Calculated properties

Zn2Hg2SeTe3 (space group P3m1) by DFT-PBEsol → mean atomic volume 30 A^3/atom
Cu2ZnCdV2O8 (space group C2/m), +1.5% biaxial strain in the (001) plane by PET-OMat-S (machine-learned potential) → mean atomic volume 13 A^3/atom
Ga5N2As2Sb (space group R3m) by HSE12s → mean atomic volume 19 A^3/atom
KNaSr2Br6 (space group R3) by DFT-PBEsol → mean atomic volume 36 A^3/atom
manganese diantimonide (space group Pnnm) by DFT-PBEsol → mean atomic volume 20 A^3/atom
rhombohedral KNbO3 (space group R3m), +2% biaxial strain in the (0001) plane by DFT-PBEsol → mean atomic volume 13 A^3/atom; vs experimental value: unstrained KNbO3 (P4mm): volume = 12.98 Å³/atom (diffraction)
BaHfAs2 (space group R-3m) by DFT (LDA) → mean atomic volume 25 A^3/atom
Ca3Zn3BiSb2H3 (space group R3) by DFT-PBEsol → mean atomic volume 19 A^3/atom
AuSn2Sb (space group R-3m), (0001) biaxial strain, ε = +1% by DFT-PBEsol → mean atomic volume 25 A^3/atom
InGa3P3Sb (space group R3m), (0001) biaxial strain, ε = -0.5% by DFT (LDA) → mean atomic volume 23 A^3/atom
In3Al2P3As2 (space group Imm2), (001) biaxial strain, ε = +2% by DFT-HSE06 → mean atomic volume 25 A^3/atom
TlInTe2 (space group I-4m2) by vdW-DF3-opt1 → mean atomic volume 34 A^3/atom; vs experimental value: TlInTe2 (I4/mcm): volume = 32.28 Å³/atom (diffraction)
W3MoSe2Te6 (space group P3m1), -1.2% uniaxial strain along [1-100] by rVV10 → mean atomic volume 25 A^3/atom
BiSO3F (space group P21/m) by DFT-HSE06 → mean atomic volume 18 A^3/atom
WRu3Si2 (space group P4/mmm) by MS0 → mean atomic volume 13 A^3/atom
In6GaAlSb8 (space group R3m) by DFT-PBEsol → mean atomic volume 33 A^3/atom
Au4AgSn3 (space group Pmm2), uniaxially strained by +1% along [001] by optB88-vdW (remark: doubtful: it relaxed to a cell whose proportions differ from the given one's by over 8%) → mean atomic volume 23 A^3/atom
wurtzite boron monoarsenide, under 4 GPa by PET-OMAD-S+D3(BJ) (machine-learned potential) → mean atomic volume 13 A^3/atom; vs experimental value: BAs (F-43m) at ambient pressure: volume = 13.63 Å³/atom (diffraction)
CsGaSe2 (space group C2) by rev-vdW-DF2 (remark: doubtful: it relaxed to a cell whose proportions differ from the given one's by over 8%) → mean atomic volume 36 A^3/atom
V4MoAl (space group P4/mmm), under 6 GPa by DFT-r2SCAN → mean atomic volume 13 A^3/atom
ScRhNiZn (space group F-43m) by LAK → mean atomic volume 15 A^3/atom
chalcopyrite silver indium ditelluride by DFT-HSE06 → mean atomic volume 34 A^3/atom; vs experimental value: volume = 33.02 Å³/atom (diffraction)
Al4P3As (space group R3m) by PET-OMat-S (machine-learned potential) → mean atomic volume 22 A^3/atom
InAl3Se4 (space group P63mc) by CHGNet 0.3.0+D3(BJ) (machine-learned potential) → mean atomic volume 24 A^3/atom